Computed values

W2AlInO8 (space group Cm) | HISS | bulk modulus B0: 248 GPa
ZrRu2Si2 (space group I4/mmm) | PET-OMat-S (machine-learned potential) | bulk modulus B0: 186 GPa
Pd4S3O (space group I-42m) | PBEsol | bulk modulus B0: 124 GPa
Sn2AuI7 (space group P-1) | PBEsol | bulk modulus B0: 15 GPa
Ti2NiAl3 (space group R-3m) | PBEsol | bulk modulus B0: 137 GPa
GaPOSe3 (space group P1) | MACE-MPA-0 (machine-learned potential) | bulk modulus B0: 22 GPa
Zn2SCl2 (space group P-3m1) | rVV10 | bulk modulus B0: 38 GPa
Sn3Pb5O12 (space group P1) | PBEsol | bulk modulus B0: 88 GPa
LaZn4Ag2 (space group I4/mmm) | PET-OMAD-S (machine-learned potential) | bulk modulus B0: 83 GPa
In7PAs4Sb2 (space group R3m) | PET-MAD-S 1.6 (machine-learned potential) | bulk modulus B0: 52 GPa
Ti3W5 (space group Im-3m) | PBEsol | bulk modulus B0: 235 GPa
TiSnTe4 (space group I-4) | PET-OMAD-S (machine-learned potential) | bulk modulus B0: 16 GPa
Na8Se3S (space group Pm-3m) | PET-OMat-S (machine-learned potential) | bulk modulus B0: 22 GPa
CsCuC2 (space group P4/mmm) | SG4 | bulk modulus B0: 29 GPa
Cu2ZnGeSe4 (space group I-4) | SevenNet-l3i5 (machine-learned potential) | bulk modulus B0: 59 GPa
TiCu2Ga (space group P4/mmm) | SevenNet-l3i5 (machine-learned potential) | bulk modulus B0: 127 GPa
Pd4Ag4AlGa (space group Cmmm) | PBEsol | bulk modulus B0: 148 GPa
Sr2Ru4SiGe3 (space group Amm2) | PBEsol (remark: doubtful: it relaxed to a cell whose proportions differ from the given one's by over 8%) | bulk modulus B0: 91 GPa
VWS2Te2 (space group P3m1) | rVV10 | bulk modulus B0: 46 GPa
CsKSe (space group P42/mmc) | SG4 | bulk modulus B0: 14 GPa
Cd2ZnSeTe2 (space group Cmc21) | PBEsol | bulk modulus B0: 48 GPa
WPt2Cu (space group P4/mmm) | PET-OMAD-S (machine-learned potential) | bulk modulus B0: 232 GPa
CaYAuAg (space group F-43m) | MACE-MPA-0 (machine-learned potential) | bulk modulus B0: 54 GPa
zirconium germanate (ZrGeO4) (space group Cmmm) | rigid-ion Morse (force field) | bulk modulus B0: 275 GPa [measured: ZrGeO4 (I41/a): bulk modulus = 238 GPa (high-pressure angle-dispersive powder X-ray diffraction)]
ZrTiRh (space group P4/nmm) | PBEsol | bulk modulus B0: 159 GPa
CoNi2Cu (space group R-3m) | PBEsol | bulk modulus B0: 216 GPa
TiNbMoCu (space group F-43m) | HSE06 | bulk modulus B0: 184 GPa
LaZr2Ir2 (space group I4/mmm) | HSE06 | bulk modulus B0: 134 GPa
Ta3Se2 (space group I4/mmm) | rVV10 | bulk modulus B0: 73 GPa
BaZrN2 (space group P4/nmm) | PBEsol | bulk modulus B0: 110 GPa
LaY2Cd (space group Pmm2) | PBEsol | bulk modulus B0: 43 GPa
Ba3Lu2O7 (space group I4/mmm) | HSE06 | bulk modulus B0: 98 GPa